compound  symmetry  system  theory  remark  computed smallest valence-to-conduction band gap at the same k-point [eV]  lab value
trigonal Cd3Mg3S3Te2Se  P31m  -  HSE06@PBE  -  1.799  -
rhombohedral bismuth triselenide  R-3m  two-dimensional (2D) nanosheet, 3-layer slab  optB88-vdW  -  0.387  Bi2Se3 (tetradymite-type layered, R-3m): optical gap = 0.52 eV (few layers, film, 6 layers, optical absorption)
Janus SnSSe  -  two-dimensional (2D) nanosheet, 3-layer slab  r2SCAN+D3(BJ)  -  1.318  -
rhombohedral Cd2AsCl  R3m  (11-20) surface, 6.6 Å thin film  PBEsol  -  1.295  -
monoclinic In2O3 (indium sesquioxide)  C2/m  (100) surface, 11.6 Å thin film  HSE06@PBE  -  2.077  bulk In2O3 (cubic bixbyite, Ia-3): band gap = 2.9 eV
α-cristobalite silicon(IV) oxide  -  (001) surface, 5.3 Å thin film  HSE06  -  5.131  bulk SiO2 (P42/mnm): optical gap = 8.75 eV (single crystal, 290 K, optical absorption threshold)
hexagonal WS2 (tungsten(IV) sulfide)  P6_3/mmc  two-dimensional (2D) nanosheet, 1 monolayer  LDA  -  1.905  bulk WS2 (P63/mmc): smallest direct gap = 1.97 eV (spectroscopic ellipsometry)
alpha-NaFeO2-type potassium bismuth disulfide  -  -  PBEsol+D3(BJ)  -  1.726  KBiS2 (alloy, Fm-3m): band gap = 1.23 eV (diffuse reflectance)
rhombohedral CsBiF6 (caesium hexafluorobismuthate)  R-3  (11-20) surface, 12.4 Å thin film  HSE06@PBE  -  5.015  -
monoclinic Bi4Se3Te3  P2/m  -  HSE06  -  0.542  -
monoclinic HfS3 (hafnium trisulphide)  P2_1/m  two-dimensional (2D) nanosheet, 1 monolayer  PBE0@PBE  -  2.748  HfS3 (monoclinic ZrSe3-type, P21/m): smallest direct gap = 2.3 eV (nanostructure, UV-vis-NIR absorption)
GeTe (germanium(II) telluride)  -  thin film exposing the (100) face, slab thickness of about 12 Å  rev-vdW-DF2  -  0.810  -
akimotoite (magnesium metasilicate)  R-3  (0001) surface, 13.7 Å thin film  PBE  -  4.194  bulk MgSiO3 (enstatite, Pbca): band gap = 8.8 eV (300 K, normal-incidence specular reflectance)
rhombohedral Al2AsSb  R3m  (11-20) surface, 6.3 Å thin film  PBEsol  doubtful: the gap is so narrow that the bands may be crossed or inverted  0.065  -
tetragonal InSc3N4  P4/mmm  (110) surface, 11.4 Å thin film  HSE06+D3(BJ)-ATM  -  1.945  -
theta-aluminium oxide  -  (001) surface, 10.9 Å thin film  LDA  -  2.904  bulk Al2O3 (α, R-3c): band gap = 8.8 eV (direct)
AlAs (aluminium arsenide)  -  (110) surface, 6.1 Å thin film  PW91  -  0.608  bulk AlAs (F-43m): smallest direct gap = 3.1 eV
rhombohedral MoAsBr  R3m  two-dimensional (2D) nanosheet, 1 monolayer  PBE+D3(BJ)  -  0.745  -
orthorhombic TaTlS3  Pnma  -  PBEsol  -  0.567  optical gap = 0.78 eV (at an unstated temperature)
In2AlP2Sb  Imm2  -  PBE0@PBE  -  1.595  -
wurtzite indium monophosphide  P6_3mc  (11-20) surface, 10.4 Å thin film  r2SCAN+SOC  -  1.654  InP (P63mc): band gap = 1.42 eV (nanostructure, 300 K, photoluminescence)
trigonal AlInN2  P3m1  (11-20) surface, 9.9 Å thin film  PBE  -  1.063  Al0.5In0.5N (alloy, wurtzite, P63mc): optical gap = 2.56 eV (film, sputtered on sapphire, degenerate n-type 10^20-10^21 cm-3, Burstein-Moss shifted)
rhombohedral NaYS2 (sodium yttrium sulfide)  R-3m  (11-20) surface, 3.9 Å thin film  HSE06@PBE  -  4.170  -
monoclinic ZnGeN2 (zinc germanium dinitride)  P2_1/c  (010) surface, 15.9 Å thin film  PBEsol  -  1.483  bulk ZnGeN2 (Pna21): band gap = 3.2 eV